| formula | symmetry | case | functional | volume [Å3/atom] | experimental value |
|---|---|---|---|---|---|
| Os4Rh5 | I4/mmm, no. 139 | - | GGA-PBEsol | 13.7 | - |
| Pb3O4 | Pbam | - | HSE | 17.5 | Pb3O4 (P42/mbc): volume = 18.20 Å³/atom (293 K, diffraction) |
| Hf2TiW3C2 | P3m1 | +2.25% biaxial strain in the (0001) plane | PET-OMat-S (machine-learned potential) | 15.5 | - |
| ordered In0.4Ga0.6As | Cm, no. 8 | - | GGA-PBEsol | 24.8 | - |